DFT results

With r2SCAN+rVV10, we obtain for GdReB₂ (Pnma) a volume of 12.7 Å³ per atom.
Calculations on Cs₂LiTaO₄ (Cmc2₁) with r2SCANh yield a volume of 20.4 Å³ per atom.
With r2SCAN+U, we obtain for FeAl2O4 (I41/amd) a volume of 9.7 Å³ per atom. Experiment gives FeAl2O4 (Fd-3m) a volume of 9.69 Å³/atom (diffraction).
Calculations on TlMnO₂ (P-1) with r2SCAN+U yield a volume of 18.1 Å³ per atom.
With r2SCAN+rVV10, we obtain for Cs₃BiTe₃ (C2/c) a volume of 49.0 Å³ per atom.
Calculations on Ba3CeTe7 (Imm2) with r2SCAN+rVV10 yield a volume of 37.8 Å³ per atom.
With DFT (r2SCAN), we obtain for Fe₄Co₈Ga₃Ge (R-3m) a volume of 11.4 Å³ per atom.
Calculations on α-arsenic telluride with r2SCAN+rVV10 yield a volume of 29.3 Å³ per atom. Experimentally, it has a volume of 28.45 Å³/atom (diffraction).
With DFT (r2SCAN), we obtain for Ti3P-type Nb3Si (P42/n) a volume of 17.0 Å³ per atom. Measurements on it find a volume of 16.95 Å³/atom (diffraction).
With DFT (r2SCAN), we obtain for YGaAlN3 (Cc) a volume of 12.8 Å³ per atom.
With DFT (r2SCAN), we obtain for NaGeB₆ (Cmce) a volume of 9.6 Å³ per atom.
With DFT (r2SCAN), we obtain for Zr8N9 (P-31m) a volume of 12.6 Å³ per atom.
Calculations on Ba₃NbO₆ (P1) with DFT (r2SCAN) yield a volume of 17.5 Å³ per atom.
Calculations on Ga₄BiSb₃ (Pmn2₁) with DFT (r2SCAN) yield a volume of 29.6 Å³ per atom.
With r2SCAN+rVV10, we obtain for KLi₂YP₂ (P-3m1) a volume of 21.1 Å³ per atom.
Calculations on TaBP₂O₉ (P2/c) with DFT (r2SCAN) yield a volume of 11.6 Å³ per atom.